Crystal & Space group & Functional & Remark & Volume [Å^3/atom] & expt. \\
\hline
Ir4Pt2NiPdSi8 & Cm & PET-OMat-S (machine-learned potential) & - & 14.5 & - \\
CdHgZnS₃ & Cm, monoclinic & PET-OMat-S (machine-learned potential) & - & 24.2 & - \\
delta-GaSe & P63mc & PET-OMat-S+D3(BJ) (machine-learned potential) & - & 24.5 & volume 24.41 Å³/atom (diffraction) \\
Mg₂CdZn₃O₆ & P31m, trigonal & SevenNet-0 (machine-learned potential) & - & 13.0 & - \\
ordered Hf₀.₅Zr₀.₅TaTe₄ & P2/m, monoclinic & PBE+D3(BJ) & - & 26.7 & - \\
ZrMoN₂ & P6̄m2, hexagonal & GGA-PBE & - & 12.8 & - \\
ordered Zr₀.₅Ti₀.₅SiO₄ & P3, trigonal & rigid-ion Morse (force field) & - & 20.0 & - \\
PdAg₃ & I4/mmm, tetragonal & r²SCAN & - & 16.6 & - \\
ordered Ta₀.₅Nb₀.₅C & P6̄m2, hexagonal & GGA-PBEsol & - & 11.0 & - \\
NiAs-type NiBi & P63/mmc & SevenNet-l3i5 (machine-learned potential) & - & 19.8 & - \\
antifluorite Li2Se & Fm-3m & RPBE & - & 19.2 & volume 18.05 Å³/atom (diffraction) \\
SrPbCuO₃ & Imm2, orthorhombic & MACE-MPA-0 (machine-learned potential) & - & 15.3 & - \\
MnNiSeTe & P3m1, trigonal & GGA-PBE & - & 18.8 & - \\
ordered Al₁.₅In₀.₅S₃ & R3, rhombohedral & MACE-MPA-0 (machine-learned potential) & - & 18.7 & - \\
W₃Ge₂Si₄ & Fmm2, orthorhombic & SevenNet-0 (machine-learned potential) & - & 14.2 & - \\
PbSnTeSe & P4/mmm, tetragonal & PET-OMat-S (machine-learned potential) & - & 31.8 & - \\
In₃P₂As & P3m1, trigonal & r²SCAN & - & 26.6 & - \\
Cs₃Cd₂PbF₉ & P3̄m1, trigonal & PW91 & - & 20.2 & - \\
Hf₂N₂S & P6₃/mmc, hexagonal & GGA-PBE & - & 14.3 & - \\
Bi4Se3S3 & P2/m & LDA & - & 26.1 & - \\
portlandite CaH₂O₂ & - & PBEsol+D3(BJ) & - & 10.1 & volume 10.96 Å³/atom (298 K, diffraction) \\
ordered V₂CoNiSi₁.₅Ge₀.₅ & Fmm2, orthorhombic & SevenNet-l3i5 (machine-learned potential) & - & 13.7 & - \\
Li₂BiNbO₆ & R3, rhombohedral & SevenNet-0 (machine-learned potential) & - & 11.6 & - \\
LaY₃O₄I₄ & I4mm, tetragonal & PBE+D3(BJ) & - & 23.9 & - \\
PtCuAl₄ & Cmme, orthorhombic & EAM (force field) & doubtful: it relaxed to a cell whose proportions differ from the given one's by over 8% & 16.4 & - \\
Mg₄Ag₃Au & Im3̄m, cubic & SevenNet-l3i5 (machine-learned potential) & - & 18.4 & - \\
ordered Cs₀.₂₅Rb₀.₂₅Na₀.₅HO & Cm, monoclinic & GGA-PBE & - & 18.6 & - \\
W2MoSi6 & C222 & GGA-PBEsol & - & 13.3 & - \\
Sn3GeS7Se & P3m1 & PBE+D3(BJ) & - & 22.0 & - \\
trihafnium tetranitride & Fd3̄m, cubic & r²SCAN & - & 13.1 & Hf3N4 (I-43d): volume 10.75 Å³/atom (diffraction) \\
CoNiGe₂ & Pmn2₁, orthorhombic & SevenNet-0 (machine-learned potential) & - & 13.3 & - \\
Cu₃RhCo₂Al₆ & Cmmm, orthorhombic & GGA-PBEsol & - & 12.4 & - \\